DFT results

Compound; Symmetry; Case; measured; Functional; Calculated smallest direct gap [eV]
HfSiO4; Cmmm; -1.2% (100) biaxial strain; -; HSE06@PBE; 3.654
BeZnS2; P3m1; -1.5% (0001) biaxial strain; -; HSE06@PBE; 4.227
cubic SrTiO3; Pm-3m; -; smallest direct gap = 3.75 eV (cubic perovskite); DFT-PBE; 2.244
ordered Ti0.5Zr0.5O2; Pc; using the HfZrO4 cell parameters; unstrained Ti0.5Zr0.5O2 (alloy, Pbcn): band gap = 3.65 eV (diffuse reflectance at room temperature); DFT-PBE; 2.741
MgGeO2; Cm; at a pressure of 2 GPa; -; HSE06@PBE; 2.630
AlBN2; P3m1; -1.5% (0001) biaxial strain; -; HSE06@PBE; 5.707
high quartz (SiO2); -; +0.8% (10-10) biaxial strain; unstrained SiO2 (P42/mnm): optical gap = 8.75 eV (single crystal, 290 K, optical absorption threshold); DFT-PBE; 5.659
wurtzite CuI; -; uniaxial [0001] strain of +1.6%, laterally clamped; unstrained CuI (F-43m): band gap = 3.0 eV (approximate); B3LYP; 2.613
ordered In0.5Ga0.5N; P3m1; -; In0.5Ga0.5N (alloy, wurtzite, P63mc): band gap = 1.75 eV (film, 295 K, optical absorption); GW (G0W0 from PBEsol); 0.738
BiSbSe3; -; two-dimensional structure; -; DFT (LDA); 0.872
Tl5RbCl5Br; Pmmm; -1.6% (001) biaxial strain; -; DFT-PBE; 2.567
ordered W0.5Mo0.5Te2; P-3m1; biaxially strained by +1.6% in the (0001) plane, cell otherwise fixed; -; rev-vdW-DF2; 0.795
cubic perovskite BiAlO3; -; -; -; DFT-PBEsol; 1.907
ScAlP2; P3m1; -; -; GW (G0W0 from PBE); 2.720
BaCd2P2; P-3m1; -; band gap = 1.51 eV (extrapolated with Varshni's formula, for 0 K, by photoluminescence); HSE03; 1.340
ordered YSc0.5In1.5N3; C2; -; -; hybrid DFT (HSE06); 2.393